{"formula": "trigonal Nb3KRb2O9", "sg": "No. 156", "xc": "HSE06", "V/N [A^3/atom]": 13.4}
{"formula": "Ba2SrCaO4", "sg": "P4/mmm", "xc": "SCAN+rVV10", "V/N [A^3/atom]": 18.5}
{"formula": "tetragonal ZrHfN2O", "sg": "No. 107", "xc": "r2SCAN", "V/N [A^3/atom]": 17.5}
{"formula": "hexagonal GaAuSc", "sg": "No. 194", "xc": "PBEsol", "V/N [A^3/atom]": 17.7}
{"formula": "Y2InN", "sg": "Cmcm", "xc": "PBEsol", "V/N [A^3/atom]": 19.8}
{"formula": "rhombohedral ordered Cd0.6Zn0.4S0.4Se0.6", "sg": "No. 160", "xc": "PET-MAD-S 1.6 (machine-learned potential)", "V/N [A^3/atom]": 24.9}
{"formula": "monoclinic AuPd8", "sg": "No. 12", "xc": "GFN1-xTB (tight binding)", "V/N [A^3/atom]": 16.2}
{"formula": "Ba7Sb4O", "sg": "C2/m", "xc": "PBEsol", "V/N [A^3/atom]": 40.8}
{"formula": "orthorhombic VGe2", "sg": "No. 69", "xc": "PBEsol", "V/N [A^3/atom]": 14.3}
{"formula": "monoclinic NbLuO4", "sg": "No. 12", "xc": "CHGNet 0.3.0+D3(BJ) (machine-learned potential)", "V/N [A^3/atom]": 14.9}
{"formula": "tetragonal CrTa4", "sg": "No. 87", "xc": "PBEsol", "V/N [A^3/atom]": 16.4}
{"formula": "orthorhombic Pt2Mo", "sg": "No. 71", "xc": "PET-MAD-S 1.6 (machine-learned potential)", "V/N [A^3/atom]": 15.1, "experiment": "volume = 14.77 Å³/atom (diffraction)"}
{"formula": "cubic In2Zr6N", "sg": "No. 225", "xc": "PET-OMAD-S (machine-learned potential)", "V/N [A^3/atom]": 19.5}
{"formula": "tetragonal CoCrNb2", "sg": "No. 123", "xc": "PET-OMat-S (machine-learned potential)", "V/N [A^3/atom]": 14.7}
{"formula": "monoclinic Nb8Ti", "sg": "No. 12", "xc": "GFN1-xTB (tight binding)", "V/N [A^3/atom]": 18.4}
{"formula": "rhombohedral CuRb2Cs3Sb2", "sg": "No. 166", "xc": "r2SCAN", "V/N [A^3/atom]": 42.3}